{"formula": "tetragonal gallium indium nitride Ga₂InN₃", "sg": "I4/mmm", "xc": "PET-OMAD-S (machine-learned potential)", "formation energy per atom [eV atom⁻¹]": 0.01}
{"formula": "cubic Al₃BN₄", "sg": "P4̄3m", "xc": "PBE+D3(BJ)", "remark": "doubtful: it includes the strain energy of another functional's geometry", "formation energy per atom [eV atom⁻¹]": -1.20}
{"formula": "CrBr₃ (chromic bromide)", "case": "2D sheet, biaxial in-plane strain ε = +1%", "xc": "PBEsol", "maximum local spin moment [μB]": 2.857}
{"formula": "cubic PbZrO3", "sg": "Pm-3m", "xc": "HSE06@PBE", "calculated band gap [eV]": 3.50}
{"formula": "CuPt-ordered InAs₀.₅Sb₀.₅", "sg": "R3m", "xc": "PBE+SOC", "remark": "doubtful", "N(E) within ~0.2 eV of E_F [states/eV per atom]": 0.035}
{"formula": "NaCl (common salt)", "case": "external pressure of 3 GPa", "xc": "r2SCAN", "cell volume per atom [Å³ per atom]": 20.0, "lab value": "NaCl (Fm-3m) at ambient pressure: volume 22.42 Å³/atom (295 K, diffraction)"}
{"formula": "polar orthorhombic zirconium(IV) oxide", "case": "-3.6% equibiaxial strain in (100), other strain components zero", "xc": "PET-OMat-S (machine-learned potential)", "elastic strain energy [meV per atom]": 43.98, "average in-plane stress (tensile positive) [GPa]": -16.76}
{"formula": "orthorhombic lead germanide PbGe₇", "sg": "Pmm2", "case": "+3% [100]/[010] shear strain", "xc": "LAK", "N(E) within ~0.2 eV of E_F [states/eV per atom]": 0.020}
{"formula": "monoclinic ordered Sn₀.₂₅Ge₀.₇₅Te", "sg": "Pm", "case": "biaxially strained by -2% in the (001) plane", "xc": "rev-vdW-DF2", "unit-cell edge length a [Å]": 4.485, "lattice parameter b [Å]": 4.181, "c-axis lattice parameter [Å]": 11.97, "mass density [g/cm³]": 6.271, "⟨d_NN⟩ [Å]": 2.815, "shortest Sn–X distance (X in the first shell) [Å]": 2.991}
{"formula": "Pt8Ge3Si5", "sg": "Pm", "case": "+4.5% shear strain between [010] and [100]", "xc": "PBE", "N(E) within ~0.4 eV of E_F [states/eV per atom]": 0.253}
{"formula": "tetragonal Ge (germanium)", "sg": "I4/mmm", "xc": "PBEsol", "lowest zone-centre optic mode frequency (negative when imaginary) [cm-1]": 68.15}
{"formula": "orthorhombic Ba₅In₄S₇Te₄", "sg": "Imm2", "case": "biaxially strained by +1% in the (001) plane", "xc": "MACE-MPA-0+D3(BJ) (machine-learned potential)", "cell volume per atom [Å³ per atom]": 31.8, "lab value": "unstrained Ba5In4S7Te4 (Imm2): volume 31.43 Å³/atom (293 K, diffraction)"}
{"formula": "corundum-type Mg₄Ta₂O₉", "xc": "PBEsol", "remark": "doubtful", "harmonic mean of the directional hole effective masses [m₀]": 2.724}
{"formula": "orthorhombic gold bismuth hydride AuBiH₄", "sg": "Cmmm", "case": "external pressure of 6 GPa", "xc": "PBE+D3(BJ)", "unit-cell edge length a [Å]": 6.204, "lattice parameter b [Å]": 6.637, "mass density [g/cm³]": 10.05, "shortest Bi–X distance (X in the first shell) [Å]": 2.107, "largest Bi–ligand distance in the first coordination shell [Å]": 2.107, "relative volume variation [%]": -10.70}
{"formula": "hexagonal close-packed lutecium", "case": "external pressure of 6 GPa", "xc": "PBE", "calculated band gap [eV]": 0.00, "lab value": "Lu (P63/mmc) at ambient pressure: band gap 0 eV (a metal, no gap)"}
{"formula": "cubic calcium titanium lead oxide Ca₂TiPbO₆", "sg": "Fm3̄m", "xc": "PBE", "remark": "doubtful", "harmonic mean of the directional hole effective masses [m₀]": 1.195}
{"formula": "tetragonal indium gallium phosphide InGa₂P₃", "sg": "I4̄m2", "case": "uniaxially strained by -3.6% along [100]", "xc": "rVV10", "m_e* [m₀]": 0.09}
{"formula": "hexagonal ordered W₀.₂₅Mo₀.₇₅C", "sg": "P6₃/mmc", "case": "+2.4% equibiaxial strain in (0001), other strain components zero", "xc": "LDA", "calculated band gap [eV]": 0.00}
{"formula": "trigonal Ti-Nb-Cu compound Ti₂NbCu₃", "sg": "P3m1", "xc": "PET-OMat-S (machine-learned potential)", "remark": "without LO-TO splitting", "highest phonon wavenumber at q = 0 (without LO–TO splitting) [cm-1]": 246}
{"formula": "tetragonal Ag-Cu-Co-Sn compound Ag₃CuCo₂Sn₂", "sg": "P4̄m2", "xc": "vdW-DF-cx", "magnetic moment per atom [μB/atom]": 0.18}
{"formula": "rhombohedral ordered NaLiS₀.₅Se₀.₅", "sg": "R3m", "xc": "SevenNet-0 (machine-learned potential)", "elastic tensor component C44 [GPa]": 14.62}
{"formula": "monoclinic magnesium scandium gallium oxide Mg₂ScGa₃O₈", "sg": "Cm", "case": "biaxially strained by -0.75% in the (001) plane", "xc": "LDA", "m_e* [m₀]": 0.30}
{"formula": "PdCrO2", "sg": "C2/m", "case": "-1.5% biaxial strain in the (001) plane", "xc": "PBE", "magnetic moment per atom [μB/atom]": 0.00}
{"formula": "Mg₂H₂O₃", "case": "2D sheet, biaxial in-plane strain ε = +3%", "xc": "PBEsol", "conduction band minimum below the vacuum level [eV]": 1.07}
{"formula": "rhombohedral ordered Mg₀.₅Zn₀.₅Se", "sg": "R3m", "case": "uniaxially strained by +1.5% along [0001]", "xc": "PBEsol", "lowest zone-centre optic mode frequency (negative when imaginary) [cm-1]": 52.65}
{"formula": "cubic magnesium tin nitride Mg₄SnN₄", "sg": "P4̄3m", "xc": "PBE", "elastic tensor component C44 [GPa]": 75.44, "ν_VRH": 0.214, "longitudinal sound velocity v_l (polycrystalline) [km/s]": 7.537, "shear sound speed (polycrystalline) [km/s]": 4.547, "θ_D from the mean sound velocity [K]": 629.8}
{"formula": "In2GaAlSb4", "sg": "Pm", "xc": "PET-OMat-S (machine-learned potential)", "lowest zone-centre optic mode frequency (negative when imaginary) [cm-1]": 31.11}
{"formula": "cubic Fe-Sn compound Fe₃Sn", "sg": "Pm3̄m", "xc": "LDA", "cell volume per atom [Å³ per atom]": 12.8, "lab value": "Fe3Sn (P63/mmc): volume 13.98 Å³/atom (diffraction)"}
{"formula": "Ni6PSn2", "sg": "P-62m", "xc": "PBE", "lowest zone-centre optic mode frequency (negative when imaginary) [cm-1]": 98.54}
{"formula": "monoclinic ordered Hf₀.₅Zr₀.₅S₂", "sg": "P2/m", "case": "biaxially strained by +1% in the (100) plane", "xc": "WC", "harmonic mean of the directional hole effective masses [m₀]": 0.636}
{"formula": "orthorhombic AlBN₂", "sg": "Pmn2₁", "xc": "PBEsol", "mass density [g/cm³]": 3.416, "⟨d_NN⟩ [Å]": 1.636, "unit-cell edge length a [Å]": 2.821, "lattice parameter b [Å]": 5.042, "c-axis lattice parameter [Å]": 4.499, "⟨d⟩ from the Al site to its 4 NNs [Å]": 1.851}
{"formula": "Ti2Pt2GeSi", "sg": "R3m", "xc": "PW91", "harmonic mean of the directional hole effective masses [m₀]": 0.710}